Calculated properties

At the DFT-HSE06 level, SnTi2Pb3O9 (P4mm) (-2.4% biaxial strain in the (001) plane) shows a calculated E_gap of 2.64 eV.
According to DFT (LDA), GeSb2S2Te2 (R3m) (+2% biaxial strain in the (0001) plane) (remark: without LO-TO splitting) has a top zone-centre optical mode of 229 cm^-1.
At the PET-OMAD-S (machine-learned potential) level, ZnBe3S2Se2 (I4/mmm) shows an enthalpy of formation of -0.40 eV per atom.
According to MACE-MPA-0 (machine-learned potential), Zn3Mg2O5 (Imm2) (-1.5% uniaxial strain along [100]) has an energy difference ΔE with respect to the unstrained lattice of 1.107 meV per atom and a σ (uniaxial, tension positive) of -1.939 GPa.
At the GFN1-xTB (tight binding) level, WSSe (P3m1) (-0.75% uniaxial strain along [11-20]) shows an atomic volume of 17.8 Å3/atom.
According to revPBE, ScLuO2Br2 (P4mm) (-3.6% biaxial strain in the (001) plane, other dimensions held) has a calculated Eg (direct) of 3.971 eV.
At the SevenNet-l3i5 (machine-learned potential) level, Al3NP2 (I-4m2) shows a bulk modulus B of 92 GPa.
According to DFT-PBE, Pb2AsNbO6 (Amm2) (on the lattice of Pb2SbNbO6) (remark: doubtful) has a directionally averaged hole effective mass (harmonic mean) of 0.912 m0.
At the DFT-PBE level, murashkoite (FeP) (+4.5% biaxial strain in the (001) plane) (remark: doubtful) shows an electronic DOS in a window of about ±0.2 eV centered on the Fermi energy of 0.296 states/eV per atom.
According to rev-vdW-DF2, Pb2Si4C5Ge (P3m1) has an atomic volume of 14.5 Å3/atom.
According to DFT-PBE, AlGaInP3 (Imm2) (-2% biaxial strain in the (001) plane) has a static εr of 12.5.
At the DFT-PBEsol level, Sn5Si7 (Cm) (+2% biaxial strain in the (001) plane) shows an atomic volume of 26.2 Å3/atom.
According to PBE+D3(BJ), Ga4TeSe3 (P3m1) (+0.5% biaxial strain in the (0001) plane) has a unit cell dimension a of 3.880 angstrom, a lattice constant c of 15.98 angstrom, a ρ of 5.128 g/cc, a mean nearest-neighbour distance of 2.495 angstrom, a d_min(Te–first shell) of 2.625 angstrom and a longest Te–X distance (X = first-shell neighbor) of 2.625 angstrom.
According to DFT-PBE, V3NiSi4 (R3) has an enthalpy of formation of -0.42 eV per atom.
At the rev-vdW-DF2 level, V3WSi2Ge2 (Pm) shows an electronic DOS in a window of about ±0.2 eV centered on the Fermi energy of 0.644 states/eV per atom.
At the rSCAN level, NiTaSi2 (Pmn21) shows an electronic DOS in a window of about ±0.2 eV centered on the Fermi energy of 0.486 states/eV per atom.
When AgLaOS (P4/nmm) is measured, the volume is 18.74 Å³/atom (diffraction). At the PET-MAD-S 1.6 (machine-learned potential) level, AgLaOS (I-4m2) shows an atomic volume of 20.3 Å3/atom.
According to DFT-PBE, Pd3Fe2Mn (P4/mmm) (+1.5% shear strain between [001] and [100]) has a net magnetization of 1.83 μB/atom.
According to r2SCAN+rVV10, MoGeSi (Cmcm) has a calculated E_gap of 0.00 eV.
When In2Ge2O7 (C2/m) is measured, the band gap is 4.43 eV. At the PBE0@PBE level, thortveitite-type In2Ge2O7 shows a calculated Eg (direct) of 4.185 eV.
At the PBE+D3(BJ) level, Ga3InSeS3 (P3m1) (-2% uniaxial strain along [0001]) shows a wavenumber of the lowest-lying optical phonon at the Brillouin zone centre (negative if imaginary) of 24.75 cm^-1.
At the r2SCAN+D4 level, Ca3SSe2 (P-6m2) shows a calculated E_gap of 2.36 eV.
Experimentally, KCl (Fm-3m) has a highest zone-centre phonon of 145.4 cm⁻¹. At the RPBE level, KCl (remark: without LO-TO splitting) shows a top zone-centre optical mode of 105 cm^-1.
When unstrained SiC (3C, F-43m) is measured, the smallest direct gap is 6.0 eV (298 K). At the HSE06@PBE level, SiC (P63mc) (+1% biaxial strain in the (0001) plane) shows a calculated Eg (direct) of 4.124 eV.